First-principles data

Calculations on Ba₂LaO₆Ru (space group P1̄, #2) with PET-OMat-S (machine-learned potential) yield a volume of 16.0 Å³ per atom. Experiment gives Ba2LaO6Ru (P-1) a volume of 15.59 Å³/atom (diffraction). With HSE, we obtain for AuRuSc₂ (space group Fm3̄m, #225) a volume of 17.7 Å³ per atom. Calculations on UAs (space group P63/mmc) (started as wurtzite) with GGA-PBEsol yield a volume of 29.0 Å³ per atom. When UAs (Fm-3m) is measured, the volume is 23.96 Å³/atom (diffraction). Calculations on Nb₃Se₁₀V (space group Pm, #6) (+2% biaxial strain in the (001) plane) with r²SCAN+D3(BJ) yield a volume of 25.9 Å³ per atom. With GGA-PBEsol, we obtain for Au₂In₂Sn₃ (space group I4/mmm, #139) a volume of 23.0 Å³ per atom. Calculations on Al₇Cu₆Pt (space group P2/m, #10) with MACE-MPA-0 (machine-learned potential) (remark: doubtful: it relaxed to a cell whose proportions differ from the given one's by over 8%) yield a volume of 13.5 Å³ per atom. With r²SCAN, we obtain for AlIrMgRh (space group F4̄3m, #216) (+1% biaxial strain in the (001) plane) a volume of 14.0 Å³ per atom. Calculations on F₉K₃Ni₂Zn (space group P6₃/mmc, #194) with PBE+U yield a volume of 14.2 Å³ per atom. With rVV10, we obtain for monoclinic benzene (C₆H₆) (space group P2₁/c, #14) (+3% biaxial strain in the (001) plane) a volume of 9.5 Å³ per atom. Experimentally, unstrained C6H6 (P21/c) has a volume of 8.51 Å³/atom (296 K, diffraction). Calculations on S₅Se₅Sn₃Ti₂ (space group Cm, #8) (+3% biaxial strain in the (001) plane) with PET-OMat-S+D3(BJ) (machine-learned potential) yield a volume of 22.9 Å³ per atom. Calculations on Na2CdSiSeS3 (space group Cm) with PET-OMat-S (machine-learned potential) yield a volume of 22.4 Å³ per atom. With r²SCAN, we obtain for BaFScTe₂ (space group P4/mmm, #123) a volume of 28.5 Å³ per atom.